Simulation summary

WMn6O12 (space group R-3); PBE+U; V/N: 11 Å^3/atom
α-quartz silica, under biaxial strain of -1.2% in the (0001) plane; r2SCAN; V/N: 12 Å^3/atom; vs experiment: unstrained SiO2 (P3121): volume = 12.62 Å³/atom (diffraction)
In6TeSSe4, 2D slab, uniaxially strained in-plane by +3.2%, normal to a shortest lattice vector, remaining dimensions unchanged; HSE06@PBE (remark: doubtful); conduction band minimum below the vacuum level: 4.3 eV
SnHgMn2 (space group Pmmm), biaxially strained by +4.5% in the (100) plane, cell otherwise fixed; LDA; total magnetic moment per atom: 0.0 μ_B/atom
ordered Ta0.5Nb0.5As (space group Imm2), biaxially strained by +2.4% in the (100) plane, cell otherwise fixed; LAK; total energy per atom referenced to zero strain: 22.57 meV per atom; average in-plane normal stress (+ tensile, − compressive): 7.872 GPa
titanium dioxide (space group P3221), -1.6% uniaxial strain parallel to [1-100]; PET-MAD-S 1.6 (machine-learned potential); V/N: 20 Å^3/atom; vs experiment: unstrained TiO2 (P42/mnm): volume = 10.41 Å³/atom (diffraction)
PbMgS2 (space group R3m); HSE06@PBE; computed band gap: 1.8 eV
A15 triniobium aluminide (space group Pm-3n), under biaxial strain of -3% in the (001) plane; revPBE; electronic DOS in a window of about ±0.2 eV centered on the Fermi energy: 1.186 states/eV per atom
Co2Ge (space group Pnma); revPBE; electronic DOS in a window of about ±0.4 eV centered on the Fermi energy: 1.015 states/eV per atom; spin polarisation near the Fermi level: -37.03 %; highest spin moment of any atom: 0.883 Bohr magnetons
PdSn (space group R-3m); PBE (remark: doubtful: it includes the strain energy of another functional's geometry); energy difference ΔE with respect to the Pnma phase: 192.6 meV per atom
YScAlInN4 (space group Cm); PBE; V/N: 12 Å^3/atom
Cu2ZnP2 (space group I4/mmm); PBEsol; V/N: 14 Å^3/atom